Calculated properties

In1 Ir1 Y1 (No. 189) by DFT (r2SCAN) -> cell volume per atom 21.2 Å³/atom
Cs3Sc(AsO4)2 (P-3m1) by DFT (r2SCAN) -> cell volume per atom 17.9 Å³/atom
Ge1 La8 Sb5 (No. 82) by r2SCAN+rVV10 -> cell volume per atom 31.9 Å³/atom
Ba2FeSe3 (Pnma) by r2SCAN+rVV10 -> cell volume per atom 29.4 Å³/atom
Li4 Pa3 Se8 Zr1 (No. 166) by DFT (r2SCAN) -> cell volume per atom 22.8 Å³/atom
K1 Na1 O8 Ru2 (No. 12) by DFT (r2SCAN) -> cell volume per atom 15.8 Å³/atom
Ca1 Cl6 Ge1 Na2 (No. 146) by r2SCAN+rVV10 -> cell volume per atom 25.2 Å³/atom
Ag2 Hf1 Sc1 Sn2 (No. 156) by DFT (r2SCAN) -> cell volume per atom 20.9 Å³/atom
Li3 O4 Tc1 (No. 59) by DFT (r2SCAN) -> cell volume per atom 10.1 Å³/atom
Ce3 Ge1 K3 S8 (No. 166) by r2SCAN+rVV10 -> cell volume per atom 27.9 Å³/atom
Bi4 Ir1 (No. 166) by r2SCAN+rVV10 -> cell volume per atom 31.8 Å³/atom [measured: volume = 31.76 Å³/atom (293 K, diffraction)]
Er2Te4O11 (C2/c) by DFT (r2SCAN) -> cell volume per atom 14.3 Å³/atom [measured: volume = 14.23 Å³/atom (diffraction)]
La4Ag3Au (Pmm2) by DFT (r2SCAN) -> cell volume per atom 28.5 Å³/atom
Cd2 K1 P3 Zn2 (No. 166) by DFT (r2SCAN) -> cell volume per atom 22.4 Å³/atom
Br8 Cu3 Tl1 (No. 6) by r2SCAN+U+rVV10 -> cell volume per atom 27.0 Å³/atom
As2 Ba1 In2 (No. 11) by r2SCAN+rVV10 -> cell volume per atom 29.2 Å³/atom
Ga1 Rh1 Zr6 (No. 148) by DFT (r2SCAN) -> cell volume per atom 20.4 Å³/atom
Ag8 Al4 Ga1 (No. 38) by DFT (r2SCAN) -> cell volume per atom 16.7 Å³/atom
Ag2 Br8 Os1 Rb1 (No. 2) by r2SCAN+rVV10 -> cell volume per atom 29.1 Å³/atom
Al1 Ni6 Zn5 (No. 10) by DFT (r2SCAN) -> cell volume per atom 11.6 Å³/atom
Ba4 O12 Rh1 Ti3 (No. 156) by DFT (r2SCAN) -> cell volume per atom 13.3 Å³/atom
F12 Na1 Rb2 Rh3 (No. 166) by DFT (r2SCAN) -> cell volume per atom 16.0 Å³/atom
Ta2 Zr1 (No. 227) by DFT (r2SCAN) -> cell volume per atom 20.2 Å³/atom
Th2Ni17-type Yb₂Co₁₇ by DFT (r2SCAN) -> cell volume per atom 12.4 Å³/atom